Task: estimate the r2SCAN+U result for monoclinic MnSnO2 [No. 9].
Answer: largest atomic moment 3.96 μB, magnetisation 0.00 T and lead of parallel spins over the best other order -55 meV per magnetic atom

Q: What does r²SCAN give for Li4AgCl5 [C2/m]?
A: The formation energy is -1.77 eV/atom.

Task: estimate the GGA-PBE result for tetragonal NiSc4BN4 [No. 129].
Answer: density 4.61 g/cm³, energy above competing phases 18 meV/atom, cohesive energy 6.43 eV/atom and states at Fermi level 0.22 per eV per atom

Q: What does r2SCAN+D4 give for orthorhombic YTeI [No. 59]?
A: The net magnetic moment is 0.00 μB/atom.

Q: What does GGA-PBE give for cubic LiHfIrSn [No. 216]?
A: The formation energy is -0.73 eV/atom.

Q: What does r²SCAN give for Li2Ba [I4/mcm]?
A: The volume is 36.5 Å³/atom.

Q: What does r²SCAN give for rhombohedral CaLaIr4 [No. 166]?
A: The volume is 18.5 Å³/atom.

Q: What does r2SCAN+rVV10 give for monoclinic KLiSi2O5 [No. 4]?
A: The formation energy is -2.84 eV/atom.

Q: What does r2SCAN+rVV10 give for rhombohedral Cs2K3AgAs2 [No. 166]?
A: The formation energy is -0.47 eV/atom.

Q: What does GGA-PBE give for orthorhombic barium telluride [No. 63]?
A: The volume is 41.2 Å³/atom.
As measured, BaTe (Fm-3m) has a volume of 42.62 Å³/atom (diffraction).

Q: What does r2SCAN+rVV10 give for rhombohedral cesium calcium chloride [No. 167]?
A: The volume is 30.9 Å³/atom.

Task: estimate the GGA-PBE result for orthorhombic HoPt2Si [No. 62].
Answer: volume 17.6 Å³/atom

Task: estimate the r2SCAN+rVV10 result for NbNiAl [Cmcm] (remark: the magnetic order is undecided).
Answer: net magnetic moment 0.27 μB/atom

Q: What does HSE give for Li3SbSe4 [I-42m]?
A: The volume is 25.4 Å³/atom.

Q: What does GGA-PBE give for trigonal SrMg2Sb2 [No. 164]?
A: The formation energy is -0.77 eV/atom.

Task: estimate the r2SCAN+D3 result for rhombohedral bromine [No. 166].
Answer: net magnetic moment 0.00 μB/atom

Task: estimate the r²SCAN result for hexagonal ZrGa3 [No. 194].
Answer: volume 17.5 Å³/atom
When ZrGa3 (I4/mmm) is measured, the volume is 17.21 Å³/atom (diffraction).

Task: estimate the r²SCAN result for rhombohedral NaMgCl3 [No. 148].
Answer: volume 22.8 Å³/atom

Task: estimate the PBE against the same structure result for orthorhombic bismuth oxide [No. 45] (compare: structure).
Answer: energy in PBE above the lower structure in its try's report 22 meV per atom

Q: What does r2SCAN+U give for monoclinic CoSnF4 [No. 15]?
A: The net magnetic moment is 0.00 μB/atom.

Q: What does r2SCAN+rVV10 give for LiMnN [P4/nmm]?
A: The density is 4.17 g/cm³, the energy above competing phases is 57 meV/atom and the cohesive energy is 3.87 eV/atom.

Task: estimate the r2SCAN+rVV10 result for orthorhombic K2CoMn2S4 [No. 72].
Answer: net magnetic moment 0.00 μB/atom

Task: estimate the r2SCAN+rVV10 result for rhombohedral Cs4Au2(CN)Cl [No. 160].
Answer: formation energy -0.78 eV/atom

Task: estimate the the Hubbard-I limit (on PBEsol, with multiplets scaled to measurement) result for hexagonal Sm3Y2CuBi3 [No. 193].
Answer: height of the empty 4f level above the Fermi level 0.60 eV and valence of the lanthanide in the Hubbard-I limit 3

Q: What does HSE give for cubic RbSr2Tl [No. 225]?
A: The calculated band gap is 0.14 eV.

Q: What does r2SCAN+U give for tetragonal iron(II) oxide [No. 131]?
A: The energy above competing phases is 65 meV/atom.

Q: What does GGA-PBE give for monoclinic lead selenide [No. 12]?
A: The volume is 32.7 Å³/atom.
Experimentally, PbSe (Fm-3m) has a volume of 28.71 Å³/atom (diffraction).

Q: What does r²SCAN give for orthorhombic Dy3Au4Si4 [No. 71] (remark: the crystal is unstable)?
A: The energy given off on taking up O2 is 9.81 eV per molecule.

Q: What does GGA-PBE give for trigonal lithium hexafluoroantimonate [No. 163]?
A: The net magnetic moment is 0.00 μB/atom.

Q: What does r2SCAN+U+rVV10 give for LiNbO3-type FeScO3 [R3c]?
A: The largest atomic moment is 3.90 μB, the magnetisation is 0.00 T and the lead of parallel spins over the best other order is -169 meV per magnetic atom.
When FeScO3 (R3c) is measured, the ordered moment is 3.71 μB (for Fe, 5 K, neutron powder diffraction).

Task: estimate the r²SCAN result for sulvanite copper niobium selenide [No. 215].
Answer: calculated band gap 1.54 eV
When it is measured, the band gap is 2.14 eV (powder, optical absorption).

Q: What does HSE give for TlCuThTeSe2 [Cmcm]?
A: The net magnetic moment is 0.00 μB/atom.